DFT results

Within DFT (PBEsol), MoP<sub>2</sub>V [P3m1] is found to have an energy of formation of -0.82 eV per atom.

Within r2SCAN0, GaIn<sub>3</sub>P<sub>4</sub> [I-42m] (keeping the In<sub>3</sub>GaAs<sub>4</sub> lattice) is found to have a calculated smallest direct gap of 1.724 eV. As measured, In0.75Ga0.25P (P63mc) has a band gap of 1.6 eV (nanostructure, 10 K, photoluminescence assigned to band-to-band emission).

Within DFT (r2SCAN), BaFeO<sub>6</sub>Sb<sub>2</sub> [R3] is found to have a calculated band gap of 0.31 eV.

Pd10InHgSe2 [I4/mmm] was studied in DFT (r2SCAN), where its volume equals 16.6 Å³ per atom.

HfAl2F8 [C2/m] (+1% biaxial strain in the (010) plane) was studied in DFT (PBEsol), where its volume equals 13.9 Å³ per atom.

CuFO [C2/m] (keeping the AgOF lattice) was studied in hybrid DFT (HSE06), where its calculated band gap equals 0.31 eV.

Within DFT (LDA), AsGaIn<sub>5</sub>P<sub>5</sub> [Pmm2] (remark: doubtful: it includes the strain energy of another functional's geometry) is found to have an energy of formation of -0.23 eV per atom.

Al<sub>2</sub>Ga<sub>6</sub>S<sub>3</sub>Se<sub>5</sub> [P3m1] (under 4 GPa) was studied in HSE06+D3, where its volume equals 21.5 Å³ per atom.

Within LAK, LuO<sub>4</sub>Ta [Cmc2<sub>1</sub>] is found to have a mean electron mass of 1.68 electron masses.

Within DFT (PBEsol), Al<sub>3</sub>InN<sub>6</sub>Sc<sub>2</sub> [P1] is found to have a median energy of the optical transitions of 5.985 eV.

Within DFT (PBEsol), BrCl<sub>5</sub>Cs<sub>2</sub>Ge [I4mm] (uniaxial strain ε = -1.5% along [001]) is found to have a calculated smallest direct gap of 1.649 eV.

Au<sub>3</sub>C<sub>6</sub>CsK<sub>2</sub> [C2/m] was studied in hybrid DFT (HSE06), where its energy of formation equals 0.16 eV per atom.

Within HSE06+D3(BJ), S<sub>3</sub>TeTi<sub>2</sub> [P3m1] is found to have a density of states within about 0.2 eV of the Fermi level of 0.226 states/eV per atom.

TeO2 [Ima2] was studied in HSE06+D3, where its volume equals 16.7 Å³ per atom. In experiments on TeO2 (P41212), the volume is 14.70 Å³/atom (diffraction).

Within DFT (PBEsol), PtRhW<sub>6</sub> [P4/mmm] (uniaxial strain ε = -1% along [001]) is found to have a volume of 15.3 Å³ per atom.

Within DFT (r2SCAN), CdGa<sub>2</sub>S<sub>2</sub>Se<sub>2</sub> [P1] is found to have a calculated band gap of 2.25 eV. Experimentally, CdGa2S2Se2 (phase not stated) has a band gap of 2.67 eV (300 K, direct, absorption).

AsBiCaO<sub>6</sub> [P312] was studied in vdW-DF3-opt2, where its mean electron mass equals 0.41 electron masses.

Within MS1, Al<sub>3</sub>As<sub>4</sub>In<sub>3</sub>Sb<sub>2</sub> [P3m1] is found to have a volume of 28.1 Å³ per atom.

Cu<sub>2</sub>S<sub>4</sub>TiZn [I-4] was studied in HSE12s, where its calculated smallest direct gap equals 2.474 eV, its shear modulus (Hill average) equals 24.08 GPa, its Young's modulus (Hill average) equals 65.04 GPa, its elastic constant C11 equals 93.80 GPa, its elastic constant C12 equals 59.77 GPa and its elastic constant C13 equals 62.77 GPa.

Within hybrid DFT (HSE06), Co<sub>5</sub>TaZn<sub>4</sub> [P4/mmm] (keeping the TaPd<sub>5</sub>Zn<sub>4</sub> lattice) is found to have a net moment of 0.90 μB per atom.

CaLaPb<sub>2</sub>Pd<sub>2</sub> [P-3m1] was studied in hybrid DFT (HSE06), where its energy of formation equals -0.80 eV per atom.

H<sub>6</sub>LaNaRu [F-43m] was studied in SevenNet-0 (machine-learned potential), where its longitudinal speed of sound in a polycrystal equals 3.926 km/s, its transverse speed of sound in a polycrystal equals 1.998 km/s and its elastic Debye temperature equals 301.7 K.

Within DFT (PBEsol), In2Ge [Fm-3m] is found to have a shear modulus (Hill average) of 4.13 GPa, a Young's modulus (Hill average) of 12.06 GPa, an elastic constant C11 of 57.11 GPa, an elastic constant C12 of 45.71 GPa, an elastic constant C44 of 3.32 GPa and a Poisson's ratio (Hill average) of 0.459.

Within hybrid DFT (HSE06), tetragonal InTe is found to have a calculated band gap of 0.36 eV. As measured, it has a band gap of 0.22 eV (polycrystal, optical absorption).

zinc-blende CdSe [F-43m] (+2.4% biaxial strain in the (110) plane, other dimensions held) was studied in hybrid DFT (HSE06), where its mean distance to the nearest neighbour equals 2.699 Å, its shortest distance from Se to its first shell of neighbours equals 2.699 Å and its longest distance from Se to its first shell of neighbours equals 2.712 Å.

BrI<sub>3</sub>Mg<sub>4</sub>Se<sub>2</sub> [Cm] was studied in r2SCAN+D3(BJ)-ATM (remark: doubtful), where its mean electron mass equals 0.40 electron masses.

Within hybrid DFT (HSE06), alpha-SSn ((001)-plane biaxial strain: +0.8%) is found to have a calculated smallest direct gap of 1.816 eV. In experiments on unstrained SSn (orthorhombic puckered-layer (Pmcn), Pnma), the smallest direct gap is 1.28 eV (300 K, polarized reflection/transmission).

Be<sub>2</sub>BiP<sub>3</sub>Si<sub>2</sub> [C2] was studied in PET-OMAD-S (machine-learned potential), where its energy of formation equals -0.15 eV per atom.

Within DFT (r2SCAN), Al<sub>4</sub>Co<sub>2</sub>RhRu [I4/mmm] is found to have a volume of 12.3 Å³ per atom.

Within DFT (LDA), Cu<sub>2</sub>MgS<sub>2</sub>Se<sub>2</sub>Sn [C2] (remark: doubtful: it includes the strain energy of another functional's geometry) is found to have an energy of formation of -0.59 eV per atom.

Within PET-MAD-S 1.6+D3(BJ) (machine-learned potential), C<sub>3</sub>In<sub>5</sub>N [P6<sub>3</sub>mc] is found to have a shear modulus (Hill average) of 56.36 GPa, a Young's modulus (Hill average) of 144.5 GPa, an elastic constant C11 of 204.2 GPa, an elastic constant C12 of 93.20 GPa, an elastic constant C13 of 59.61 GPa and an elastic constant C33 of 171.0 GPa.

Within rVV10, C<sub>5</sub>H<sub>16</sub>N<sub>2</sub>O<sub>10</sub>P<sub>2</sub> [P-1] (under 2 GPa) is found to have a lattice constant a of 6.716 Å, a lattice constant b of 9.304 Å, a lattice constant c of 10.32 Å, a density of 1.891 g/cm³, a mean distance to the nearest neighbour of 1.144 Å and a shortest distance from O to its first shell of neighbours of 0.982 Å.